{"formula": "La2AgSi3", "sg": "P-6m2", "case": "(11-20) surface, 6.3 Å film", "xc": "DFT-LDA", "electron work function [eV]": 4.01}
{"formula": "tetragonal intermetallic WMo₂Cr(110) surface", "sg": "P4/mmm, tetragonal", "case": "t_film = 8.7 Å", "xc": "MS-PBEl", "electronic density of states near the Fermi level (within about 0.2 eV) [states/eV per atom]": 0.899}
{"formula": "La2SbO2", "sg": "I4/mmm", "xc": "HSE12s+SOC", "calculated band-gap energy [eV]": 0.00, "lab value": "La2SbO2 (anti-ThCr2Si2 type tetragonal, I4/mmm): band gap 0.17 eV (film, optical absorption)"}
{"formula": "cubic intermetallic TaCo₂Ga", "sg": "Fm3̄m, cubic", "xc": "r2SCAN meta-GGA", "electronic density of states near the Fermi level (within about 0.4 eV) [states/eV per atom]": 0.217, "spin polarization ratio near the Fermi energy [%]": 88.24, "max. atomic spin moment m_s [Bohr magnetons]": 1.151}